DFT results

r2SCAN+rVV10 run on SO3 (001) (space group P21/c, #14) finished: γ_surf = 0.1 J m-2
r2SCAN+rVV10 run on NaSnN (space group P63mc, #186) finished: total magnetic moment per atom = 0.0 Bohr magnetons per atom
B3LYP run on rutile HfO2 finished: theoretical direct gap E_g^dir = 5.85 eV, ρ = 9.06 g/cm3; vs experiment: HfO2 (phase not stated): smallest direct gap 5.9 eV; HfO2 (tetragonal, P42/nmc): density 10.01 g/cm³ (high-temperature phase)
r2SCAN+rVV10 run on ZnSnSbP (space group Cc, #9) finished: total magnetic moment per atom = 0.0 Bohr magnetons per atom
r2SCAN run on C15 TiCr2, dilute Ag solute finished: heat of solution of silver on the titanium sublattice = 2.57 eV, Ti-site substitutional solution enthalpy of Ag at solute saturation = 2.71 eV, change in supercell volume on replacing one titanium atom with silver = 0.0 Å^3
r2SCAN run on Rh5AgZn6 (101) (space group Immm, #71) finished: electron work function = 4.4 eV
the study of doping limits (r2SCAN, against HSE06's band edges) run on MgCdZn2O4 (space group I-42m, #121) finished: n-type doping limit below the conduction band minimum = -1.69 eV, p-type pinning level E_pin − E_VBM = 0.37 eV
r2SCAN+rVV10 run on β-Mg2P2O7 (space group C2/m, #12) finished: average volume per atom = 11 Å^3/atom; vs experiment: volume 10.69 Å³/atom (diffraction)
r2SCAN (on a learned potential's structures, which DFT didn't relax again where its forces were small, with any size correction from that potential's own relaxations) run on β-Ga2O3 (space group C2/m, #12) finished: diffusion barrier of oxygen vacancies along the easiest route = 1.34 eV
r2SCANh run on KCu3S2 (space group C2/m) finished: average volume per atom = 18 Å^3/atom; vs experiment: volume 18.23 Å³/atom (diffraction)
r2SCAN run on ZrGe2 (space group Cmcm, #63) finished: ρ = 7.17 g/cm3, decomposition energy (negative if stable) = -45 meV/atom, cohesive energy (E_coh) = 5.10 eV per atom, total density of states (TDOS) at E_F = 0.26 per eV per atom
RPBE run on Pd6S (space group P-31c, #163) (remark: +3.72 eV on another face) finished: *OOH adsorption energy ΔE from RPBE = 4.18 eV